First-principles data

| Crystal | Space group | Case | experiment | Method | Remark | Result |
|---|---|---|---|---|---|---|
| In4Al3Sb3As4 | R3m | on the lattice of In4Ga3Sb3As4 | - | DFT (PBEsol) | - | nearest-neighbor distance averaged over all atoms 2.593 Å; ⟨d⟩ from the Al site to its 4 NNs 2.579 Å |
| NaLiH4O2BrI | Pm | at 8 GPa | - | r2SCAN meta-GGA | - | longest Li bond length in the first coordination shell 1.916 Å; volumetric strain -21.24 % |
| Cs₂I₄InTl | P2/m, monoclinic | - | - | PET-OMat-S (machine-learned potential) | - | lowest zone-center optical phonon frequency (negative if imaginary) 16.22 cm^-1 |
| ZrRuS | F-43m | - | - | AM05 | - | average DOS within approximately ±0.2 eV of the Fermi level 0.090 states/eV per atom |
| Cd3Se2Te | P3m1 | +3% biaxial strain in the (0001) plane | - | HSE06 hybrid DFT | - | lowest zone-center optical phonon frequency (negative if imaginary) 21.37 cm^-1 |
| NbNi₂TiZn₂ | P-3m1, trigonal | +2% uniaxial strain along [1-100], other dimensions held | - | r2SCAN meta-GGA | - | computed E_gap 0.0 eV |
| half-Heusler IrSbTi | - | +2.4% uniaxial strain along [110] | - | r2SCAN meta-GGA | - | density 10.29 g/cm^3; nearest-neighbor distance averaged over all atoms 2.645 Å; minimum first-shell coordination distance d_min of Ti 2.639 Å; longest Ti bond length in the first coordination shell 2.695 Å; mean lateral strain ε_lat -0.712 % |
| In₂PbRb₂Sn | P4mm, tetragonal | +3.6% shear strain between [001] and [110] | - | OFR2 | doubtful | average DOS within approximately ±0.2 eV of the Fermi level 0.191 states/eV per atom |
| TaCu3 | Pm-3m | - | - | r2SCAN meta-GGA | - | volume 13 Å³ per atom |
| rock salt magnesium sulphide | Fm-3m, cubic | - | volume = 17.61 Å³/atom (diffraction) | PET-MAD-S 1.6 (machine-learned potential) | - | volume 18 Å³ per atom |
| Ga₂InP₃ | I-4m2, tetragonal | at 4 GPa | - | HSE06 hybrid DFT | - | volume 21 Å³ per atom |
| HgNiSn₂Y | I-4m2, tetragonal | - | - | SOGGA | - | average DOS within approximately ±0.2 eV of the Fermi level 0.313 states/eV per atom |
| BaPdSi₃ | Fmm2, orthorhombic | - | - | HISS | - | volume 20 Å³ per atom |
| Mg₂O₅Zn₃ | I-4m2, tetragonal | -2% biaxial strain in the (001) plane | Zn0.6Mg0.4O (alloy, wurtzite, P63mc): optical gap = 4.35 eV (film, 298 K, direct-gap plot, excitonic edge, barrier layer, optical transmittance) | DD-r²SCANH | - | computed minimum vertical band gap 4.089 eV |
| BGaInP₃ | P3m1, trigonal | +1% biaxial strain in the (0001) plane, other dimensions held | - | DFT (PBEsol) | - | E_strain 1.971 meV per atom; ⟨σ∥⟩ (tension positive) 1.853 GPa |
| F₆HgNa₃ | R3, rhombohedral | - | - | r2SCAN meta-GGA | - | volume 14 Å³ per atom |
| MgZnSeTe | R3m | - | - | r2SCAN meta-GGA | - | lowest zone-center optical phonon frequency (negative if imaginary) 51.75 cm^-1; mean κ_lat (T = 300 K) 13.88 W m-1 K-1; basal-plane (⊥ c) lattice thermal conductivity at T = 300 K 15.25 W m-1 K-1; direction-averaged lattice contribution to the thermal conductivity at 300 K with every element isotopically pure 14.62 W m-1 K-1 |
| CMoNTi | P31m, trigonal | on the lattice of HfMoCN | - | r2SCAN meta-GGA | - | nearest-neighbor distance averaged over all atoms 2.089 Å; d_avg (Ti site to first-shell neighbours) 2.208 Å |
| HgKLiS₂ | I-4m2, tetragonal | - | - | DFT (PBEsol) | - | bulk modulus B0 28 GPa |
| Ag₅Sn | R32, rhombohedral | - | - | DFT (PBEsol) | - | ΔHf 0.0 eV/atom |
| Ca₂S₅Zn₃ | R3m, rhombohedral | - | - | PET-MAD-S 1.6 (machine-learned potential) | - | ΔHf -1.4 eV/atom |
| AlCo₂W | P4/mmm, tetragonal | - | - | r2SCAN meta-GGA | without LO-TO splitting | top zone-centre optical mode 370 cm^-1 |
| H₆NiSr | R-3m, rhombohedral | - | - | AM05 | - | electron band mass 0.40 m_e |
| Ge₂O₈SiZr | Immm, orthorhombic | at 5 GPa | - | PET-OMat-S (machine-learned potential) | - | volume 10 Å³ per atom |